K2HgSnSe4 (space group I-42m); HISS; calculated maximum gap around the Fermi energy: 2.770 eV; calculated E_gap (HOMO-LUMO): 2.770 eV [experiment: K2HgSnSe4 (tetragonal): band gap 2.01 eV]
sodium hexafluorogallate (Na₃GaF₆) (space group R3̄, No. 148), substitutional Ge on the Ga site, site fraction 1/4; DD-RSH-CAM; calculated maximum gap around the Fermi energy: 6.149 eV; calculated E_gap (HOMO-LUMO): 5.745 eV; total spin moment ms of the cell: 1 μB; largest atomic spin magnetic moment: 0.286 μB
Sc₂C₃N₆ (space group C2/m, No. 12), neutral Sc vacancy defect, 33-atom supercell; HSE06; calculated maximum gap around the Fermi energy: 1.843 eV; calculated E_gap (HOMO-LUMO): 0.300 eV; total spin moment ms of the cell: 3 μB; largest atomic spin magnetic moment: 0.242 μB
As₅Te₇I (space group P1, No. 1); r2SCAN+D3(BJ); calculated maximum gap around the Fermi energy: 0.369 eV; calculated E_gap (HOMO-LUMO): 0.369 eV
karrooite (magnesium dititanate) (space group Cmcm, No. 63); HISS; calculated maximum gap around the Fermi energy: 5.400 eV; calculated E_gap (HOMO-LUMO): 5.400 eV [experiment: band gap 3.6 eV (298 K)]
Ga₂AlP₂As (space group P3m1, No. 156); WC; calculated maximum gap around the Fermi energy: 1.274 eV; calculated E_gap (HOMO-LUMO): 1.274 eV
CaNi₂P₂O₈ (space group R3̄, No. 148), neutral O vacancy defect (1-fold site), 52-atom supercell; r2SCAN50; calculated maximum gap around the Fermi energy: 8.128 eV; calculated E_gap (HOMO-LUMO): 8.128 eV; total spin moment ms of the cell: 0.000 μB; largest atomic spin magnetic moment: 1.846 μB
AlNbO4 (space group P2), Ta substituting for Nb (site 2 of 2), 8.33% Ta; r2SCAN; calculated maximum gap around the Fermi energy: 3.787 eV; calculated E_gap (HOMO-LUMO): 3.787 eV
RbMgRhCl₆ (space group P312, No. 149), substitutional Br on the Cl site, site fraction 1/18; DD-PBE0; calculated maximum gap around the Fermi energy: 5.238 eV; calculated E_gap (HOMO-LUMO): 5.238 eV
InSb₂S₄F, nanosheet; r2SCAN+D3(BJ)-ATM; calculated maximum gap around the Fermi energy: 2.131 eV; calculated E_gap (HOMO-LUMO): 2.131 eV
ilmenite nickel titanium oxide; HSE06 (remark: not the ground state); calculated maximum gap around the Fermi energy: 4.069 eV; calculated E_gap (HOMO-LUMO): 4.069 eV; largest atomic spin magnetic moment: 1.740 μB [experiment: ordered moment 2.25 μB (powder, for Ni, neutron diffraction)]
Zn₈S₅SeTe₂ (space group P3m1, No. 156), neutral Se-on-S antisite (site 2 of 5), 48-atom supercell; mBEEF; calculated maximum gap around the Fermi energy: 0.947 eV; calculated E_gap (HOMO-LUMO): 0.947 eV
Fe₃Al₂Si₃ (space group P1̄, No. 2); B3PW91; calculated maximum gap around the Fermi energy: 1.326 eV; calculated E_gap (HOMO-LUMO): 1.326 eV [experiment: band gap 0.18 eV (polycrystal, Arrhenius plot of resistivity)]
BaW₂O₆ (space group C2/m, No. 12), substitutional Mn on the W site, site fraction 1/8; HSEsol; calculated maximum gap around the Fermi energy: 1.889 eV; calculated E_gap (HOMO-LUMO): 1.889 eV; total spin moment ms of the cell: 5 μB; largest atomic spin magnetic moment: 4.516 μB
MgZrTiO₅ (space group Cm, No. 8), neutral Ti vacancy defect (site 2 of 2), 48-atom supercell; HSE12; calculated maximum gap around the Fermi energy: 3.038 eV; calculated E_gap (HOMO-LUMO): 3.038 eV; total spin moment ms of the cell: 2 μB; largest atomic spin magnetic moment: 0.635 μB
distrontium stannate (Sr₂SnO₄) (space group Cmce, No. 64); HSE06; calculated maximum gap around the Fermi energy: 4.673 eV; calculated E_gap (HOMO-LUMO): 4.673 eV [experiment: optical gap 4.6 eV (roughly, at an unstated temperature, by optical absorption)]